DFT results

When Cd4ZnSe5 [I-4, #82] is calculated with mBJ, the strong optical absorption onset E_onset at 10 μm⁻¹ is 3.404 eV, the reflectance at 589 nm is 19.88 %, the refractive index at a wavelength of 589 nm is 2.603, the optical constant k at λ = 589 nm is 0.115, the refractive index at a wavelength of 193 nm is 1.966 and the optical constant k at λ = 193 nm is 1.846.
When SnSO [P2_13, #198] is calculated with DFT (PBEsol), the strong optical absorption onset E_onset at 10 μm⁻¹ is 1.800 eV, the reflectance at 589 nm is 31.93 %, the refractive index at a wavelength of 589 nm is 3.456, the refractive index at a wavelength of 193 nm is 2.209 and the optical constant k at λ = 193 nm is 2.166.
We ran SCAN+rVV10 on BiRh2PS2 [P2_1, #4] and found that its strong optical absorption onset E_onset at 10 μm⁻¹ is 1.443 eV, its reflectance at 589 nm is 50.81 %, its refractive index at a wavelength of 589 nm is 4.892, its optical constant k at λ = 589 nm is 2.251, its refractive index at a wavelength of 193 nm is 1.476 and its optical constant k at λ = 193 nm is 2.031.
When Ag2GeS3 [Cmc2_1, #36] is calculated with GW (G0W0 from HSE06), the strong optical absorption onset E_onset at 10 μm⁻¹ is 2.807 eV, the reflectance at 589 nm is 21.95 %, the refractive index at a wavelength of 589 nm is 2.763, the optical constant k at λ = 589 nm is 0.002, the refractive index at a wavelength of 193 nm is 2.527 and the optical constant k at λ = 193 nm is 1.419.
We ran rev-vdW-DF2 on MgAsSe3 [R-3] and found that its strong optical absorption onset E_onset at 10 μm⁻¹ is 1.488 eV, its reflectance at 589 nm is 35.28 %, its refractive index at a wavelength of 589 nm is 3.322, its optical constant k at λ = 589 nm is 1.360, its refractive index at a wavelength of 193 nm is 2.078 and its optical constant k at λ = 193 nm is 1.917.
When HgCd2Mg2SSe4 [Pm, #6] is calculated with HSE06 hybrid DFT, the strong optical absorption onset E_onset at 10 μm⁻¹ is 2.816 eV, the reflectance at 589 nm is 20.94 %, the refractive index at a wavelength of 589 nm is 2.672, the optical constant k at λ = 589 nm is 0.186, the refractive index at a wavelength of 193 nm is 2.455 and the optical constant k at λ = 193 nm is 1.542.
We ran r2SCAN meta-GGA on CuLuBaS3 [Cmcm, #63] and found that its strong optical absorption onset E_onset at 10 μm⁻¹ is 3.392 eV, its reflectance at 589 nm is 22.50 %, its refractive index at a wavelength of 589 nm is 2.804, its optical constant k at λ = 589 nm is 0.056, its refractive index at a wavelength of 193 nm is 2.410 and its optical constant k at λ = 193 nm is 1.476.
When Zn4As7P [P1] is calculated with DFT (PBEsol), the strong optical absorption onset E_onset at 10 μm⁻¹ is 1.618 eV, the reflectance at 589 nm is 42.94 %, the refractive index at a wavelength of 589 nm is 4.407, the optical constant k at λ = 589 nm is 1.288, the refractive index at a wavelength of 193 nm is 1.345 and the optical constant k at λ = 193 nm is 2.570.
When Sc2NbVO8 [Amm2] is calculated with r2SCANh, the strong optical absorption onset E_onset at 10 μm⁻¹ is 5.096 eV, the reflectance at 589 nm is 11.96 %, the refractive index at a wavelength of 589 nm is 2.057, the optical constant k at λ = 589 nm is 0.000, the refractive index at a wavelength of 193 nm is 2.633 and the optical constant k at λ = 193 nm is 0.669.
We ran r2SCAN meta-GGA on AgSbSe [Pnma, #62] and found that its strong optical absorption onset E_onset at 10 μm⁻¹ is 1.228 eV, its reflectance at 589 nm is 36.31 %, its refractive index at a wavelength of 589 nm is 3.577, its optical constant k at λ = 589 nm is 1.232, its refractive index at a wavelength of 193 nm is 1.873 and its optical constant k at λ = 193 nm is 1.802.
We ran rSCAN on In3Fe [P4_2/mnm, #136] and found that its strong optical absorption onset E_onset at 10 μm⁻¹ is 0.731 eV, its reflectance at 589 nm is 51.60 %, its refractive index at a wavelength of 589 nm is 5.313, its optical constant k at λ = 589 nm is 2.015, its refractive index at a wavelength of 193 nm is 0.610 and its optical constant k at λ = 193 nm is 2.356.
We ran TASK on Ag4B4TeSSe6 [P1, #1] and found that its strong optical absorption onset E_onset at 10 μm⁻¹ is 3.094 eV, its reflectance at 589 nm is 23.96 %, its refractive index at a wavelength of 589 nm is 2.918, its optical constant k at λ = 589 nm is 0.000, its refractive index at a wavelength of 193 nm is 2.184 and its optical constant k at λ = 193 nm is 1.814.
When neutral Mg on the S site (MgS) in kononovite (MgNaSO4F) (32 atoms per supercell) is calculated with DFT (PBEsol), the strong optical absorption onset E_onset at 10 μm⁻¹ is 7.374 eV, the reflectance at 589 nm is 3.530 %, the refractive index at a wavelength of 589 nm is 1.427, the optical constant k at λ = 589 nm is 0.163, the refractive index at a wavelength of 193 nm is 1.758 and the optical constant k at λ = 193 nm is 0.106.
When cubic BAs is calculated with MGGAC, the strong optical absorption onset E_onset at 10 μm⁻¹ is 4.061 eV, the reflectance at 589 nm is 24.93 %, the refractive index at a wavelength of 589 nm is 2.994, the optical constant k at λ = 589 nm is 0.000, the refractive index at a wavelength of 193 nm is 4.981 and the optical constant k at λ = 193 nm is 3.903. Measurements on it find a refractive index of 3.02 (single crystal, at 778 nm, Brewster angle).
We ran r2SCAN meta-GGA on Ca4GeTe5 [I4, #79] and found that its strong optical absorption onset E_onset at 10 μm⁻¹ is 2.357 eV, its reflectance at 589 nm is 29.77 %, its optical constant k at λ = 589 nm is 0.008, its refractive index at a wavelength of 193 nm is 1.576 and its optical constant k at λ = 193 nm is 2.006.
We ran r2SCAN meta-GGA on SnMg4Se2STe2 [Pm, #6] and found that its strong optical absorption onset E_onset at 10 μm⁻¹ is 2.248 eV, its reflectance at 589 nm is 34.21 %, its refractive index at a wavelength of 589 nm is 3.807, its optical constant k at λ = 589 nm is 0.197, its refractive index at a wavelength of 193 nm is 1.974 and its optical constant k at λ = 193 nm is 2.200.